First-principles data

Ag2Na (Fd-3m), +0.5% biaxial strain in the (001) plane by PBEsol → calculated VBM–CBM gap 0.00 eV [experiment: unstrained Ag2Na (Fd-3m): band gap = 0 eV (a metal, no gap)]
ScInN2 (R3m), at 2.5 GPa by PBEsol → electron effective mass m* 0.20 m₀
NaLaO2 (R-3m) by PET-OMAD-S (machine-learned potential) → atomic volume 15.3 A^3/atom
TiTaC2 (R3m) by PBEsol → ρ(300 K) 20.7 uOhm cm
half-Heusler NiYSb, +3% uniaxial strain along [001] by r2SCAN → calculated direct band gap 1.305 eV
cubic perovskite CsHgF3 (Pm-3m) by PBEsol → atomic volume 19.2 A^3/atom [experiment: volume = 19.09 Å³/atom (diffraction)]
NbZrCN (P3m1), on the lattice of VNbCN by PBEsol → basal-plane ρe-ph at 300 K 13.73 uOhm cm, c-axis ρe-ph at 300 K 8.006 uOhm cm, electron-phonon interaction constant lambda 0.261, average distance an electron travels between collisions at 300 K 16.20 nm
rock salt beryllia by HSE06@PBE → calculated direct band gap 10.80 eV [experiment: BeO (wurtzite, P63mc): band gap = 10.6 eV]